Computed values

At the EAM (force field) level, tetragonal Fe3Pt2Ni3 (space group P4mm) shows a C44 of 97.88 GPa.
At the PET-OMat-S (machine-learned potential) level, hcp copper (space group P63/mmc) (-1.2% equibiaxial strain in (11-20)) shows a cell volume per atom of 11.7 A^3/atom. Experiment gives unstrained Cu (Fm-3m) a volume of 11.79 Å³/atom (293 K, diffraction).
At the MACE-MPA-0+D3(BJ) (machine-learned potential) level, tetragonal Rb3NbSe4 (space group I-42m) shows a formation energy per atom of -0.96 eV/atom.
At the HSE06@PBE level, orthorhombic GaAlAs2 (space group Pmn21) shows a calculated minimum direct band gap of 1.643 eV.
At the r2SCAN+D3(BJ) level, InGaSb2 (space group P3m1) (at 6 GPa) shows a cell volume per atom of 28.4 A^3/atom.
According to PBE0, hexagonal indium(II) sulfide (space group P-6m2) (fixed InSe cell) has a calculated minimum direct band gap of 1.680 eV. Experiment gives unstrained InS (orthorhombic, Pnnm) a smallest direct gap of 2.58 eV (single crystal, 10 K, optical absorption).
According to PBE, monoclinic Al2Cu (space group C2/m) has a cell volume per atom of 14.6 A^3/atom. Measurements on Al2Cu (I4/mcm) find a volume of 14.96 Å³/atom (diffraction).
According to PET-OMat-S (machine-learned potential), monoclinic Cu5NiSn2 (space group Pm) (uniaxial strain ε = +0.8% along [001]) has a cell volume per atom of 14.1 A^3/atom.
At the PW91 level, monoclinic aluminum orthotantalate (space group Cm) (ordered, space group Cm, 50% unlike pairs) shows a calculated energy gap of 3.56 eV.
At the rigid-ion Morse (force field) level, orthorhombic SnSi3O8 (space group Fmm2) shows a min. optical phonon freq. at Γ (imag. as negative) of -55.48 cm⁻¹.
At the optB86b-vdW level, orthorhombic Fe7CoB4 (space group Amm2) (at a pressure of 2.5 GPa) shows a magnetization M of 1.10 μB per atom.
At the PBEsol level, hexagonal RuCu (space group P-6m2) (remark: without LO-TO splitting) shows an ω_max(Γ) of 263 cm⁻¹.